{"formula": "PtNbGe", "sg": "Pnma", "xc": "optB88-vdW", "calculated bandgap [eV]": 0.00, "observed": "band gap 0 eV (metallic, no gap)"}
{"formula": "scheelite-type BaMoO4", "sg": "I41/a", "case": "(001) surface, 9.5 Å film", "xc": "GW (G0W0@r²SCAN)", "calculated bandgap [eV]": 7.12, "observed": "bulk BaMoO4 (scheelite, I41/a): optical gap 4.47 eV (powder, ball-milled 30 min at 850 rpm, crystallite size 27 nm, UV-Vis absorption)"}
{"formula": "GaIrRuCr(110) surface", "sg": "F4̄3m", "case": "10.5 Å thick film", "xc": "LDA", "remark": "not the ground state", "calculated bandgap [eV]": 0.00}
{"formula": "SnGeTe₂", "sg": "Fdd2", "xc": "OFR2", "calculated bandgap [eV]": 0.44}
{"formula": "ZrScN₂(112̄0) surface", "sg": "R3̄m", "case": "11.2 Å thick film", "xc": "r2SCAN", "calculated bandgap [eV]": 0.00}
{"formula": "MoVS4", "sg": "Cm", "case": "sheet, 1 layer", "xc": "r²SCAN+D3(BJ)", "calculated bandgap [eV]": 0.00}
{"formula": "La7YO12", "sg": "Pm", "xc": "HSE06", "calculated bandgap [eV]": 3.76}
{"formula": "PdMoV₂", "case": "(110) film, about 11 Å thick, with zinc in place of the outermost palladium", "xc": "HSE06", "calculated bandgap [eV]": 0.00}
{"formula": "InCuAu", "case": "(001) film, film thickness ~14 Å, plane indexed on the ordered lattice, Pd replacing the outermost In atoms", "xc": "HSE06", "calculated bandgap [eV]": 0.00}
{"formula": "IrRuO₄", "sg": "I4₁md", "xc": "BLYP", "calculated bandgap [eV]": 0.00}
{"formula": "ZnPdRhMg(110) surface", "sg": "F4̄3m", "case": "4.3 Å thick film", "xc": "HSE06", "calculated bandgap [eV]": 0.00}
{"formula": "AuSb(110) surface", "sg": "Fm3̄m", "case": "8.0 Å thick film", "xc": "HSE06", "calculated bandgap [eV]": 0.00}